DFT results

formula  space group  case  method  remark  result  experimental value
W3Se2Te4  P3m1  -  M05-2X  -  calculated Eg^dir 2.421 eV  -
Ta4NiAl  I422, #97  -  MACE-MPA-0 (machine-learned potential)  -  lowest q = 0 optical phonon frequency ν_opt (minus sign if imaginary) 43.40 cm-1  -
PbSn2Se2Te  P3m1, #156  -  optB86b-vdW  doubtful: the gap is so narrow that the bands may be crossed or inverted  calculated band gap Eg 0.10 eV  -
BaLa2S4  Fd-3m, #227  -  PBEsol  -  mean atomic volume 32.5 Å3/atom  -
CoRuAg  I4mm, #107  -  PBEsol  -  speed of sound (longitudinal, polycrystalline) 5.434 km s⁻¹; transverse elastic wave velocity in the polycrystal 2.915 km s⁻¹; Debye temperature from elastic wave velocities 408.1 K  -
Ti2CoIr2CuGa2  P-4m2, #115  -  HISS  -  calculated band gap Eg 0.00 eV  -
LaCoP  I41md  -  r2SCAN  -  mean atomic volume 18.8 Å3/atom  -
Rb4AuBr2Cl  P2/m, #10  -  revTPSS  -  mean atomic volume 41.8 Å3/atom  -
NaLi3Cl2I2  C2  -  PET-MAD-S 1.6 (machine-learned potential)  -  formation enthalpy -1.78 eV atom⁻¹  -
K2RbBiF6  R3, #146  +2% equibiaxial strain in (11-20)  LDA  -  mean atomic volume 19.7 Å3/atom  -
CaVZnF6  P312, #149  +1.2% equibiaxial strain in (0001)  HSE06  -  out-of-plane strain ε⊥ for the (0001) orientation -1.792 %  -
wurtzite InP  -  -2.4% equibiaxial strain in (11-20)  PBEsol  without LO-TO splitting  highest Γ-point phonon frequency 342 cm-1  InP (F-43m): highest zone-centre phonon = 304 cm⁻¹ (at room temperature, by Raman scattering, on a single crystal)
heazlewoodite (Ni3S2)  -  -  SCAN  -  calculated band gap Eg 0.00 eV  band gap = 0 eV (a metal, no gap)
Ti3S3Se2Te  P3m1, #156  with the lattice vectors of Mo3S3Se2Te  TASK  -  calculated band gap Eg 0.00 eV  -
rocksalt SrS  Fm-3m, #225  -  mBEEF  -  calculated Eg^dir 3.812 eV  smallest direct gap = 4.83 eV (NaCl structure, 2 K, at X)
Ir4PdAuZn6  I4/mmm, #139  -  r2SCAN+D3(BJ)-ATM+SOC  -  near-Fermi-level density of states (DOS, window half-width ≈ 0.4 eV) 0.451 states/eV per atom  -
BaAlGeF  P4/nmm  -  LDA  -  formation enthalpy -1.82 eV atom⁻¹  -
AgB  I4/mmm, #139  -  HSE06  -  lowest q = 0 optical phonon frequency ν_opt (minus sign if imaginary) 99.24 cm-1  -
LaPdO4  P-1  -  PBEsol  -  mean atomic volume 13.7 Å3/atom  -
Ta8AlGaGe2  P422, #89  (001)-plane biaxial strain: +2.4%, cell clamped out of plane  r2SCAN  without LO-TO splitting  highest Γ-point phonon frequency 413 cm-1  -
Zr4RhCu  Cmmm, #65  -  MACE-MPA-0 (machine-learned potential)  -  mean atomic volume 19.4 Å3/atom  -
Rb2TiCl4Br2  I4/mmm, #139  -  r2SCAN  -  mean atomic volume 29.6 Å3/atom  -
Sr2Ca2Mg2SbAsP2  Cm  -  MACE-MPA-0 (machine-learned potential)  -  transverse elastic wave velocity in the polycrystal 2.885 km s⁻¹; Debye temperature from elastic wave velocities 318.2 K  -
PtAgCu  P3m1, #156  -  SevenNet-l3i5 (machine-learned potential)  -  mean atomic volume 15.2 Å3/atom  -
Cu2MnSiS3Te  Cm, #8  -  PBEsol+DMFT  not the ground state  largest persistent d-electron local moment in the paramagnet 4.775 μB; max. instantaneous d moment 4.799 μB  -
ZrNbSiC  P-6m2, #187  with the lattice vectors of ZrNbAlC  LDA  -  near-Fermi-level density of states (DOS, window half-width ≈ 0.2 eV) 0.491 states/eV per atom  -
Mg4Sn3GeAs8  P1  -  PBEsol  -  transverse elastic wave velocity in the polycrystal 2.221 km s⁻¹; Debye temperature from elastic wave velocities 247.4 K  -
NbVN2  Pmm2, #25  superlattice period 2 + 2  r2SCAN  -  formation enthalpy -1.27 eV atom⁻¹  -
α-PbO2-type SnO2  -  +2.4% equibiaxial strain in (001)  HSE12  -  calculated Eg^dir 3.339 eV  SnO2 (Pbcn): band gap = 3.74 eV (film, optical transmission)
ordered MgTe0.25Se0.75  Pm-3m, #221  -  PBEsol  doubtful  average high-frequency dielectric constant 7.243; directionally averaged long-wavelength refractive index 2.691  -
ZnLaCoAl2  P4/mmm, #123  -  SevenNet-l3i5 (machine-learned potential)  -  mean atomic volume 18.9 Å3/atom  -
InAl3P2As2  Cm  -  MACE-MPA-0 (machine-learned potential)  -  mean atomic volume 23.3 Å3/atom  -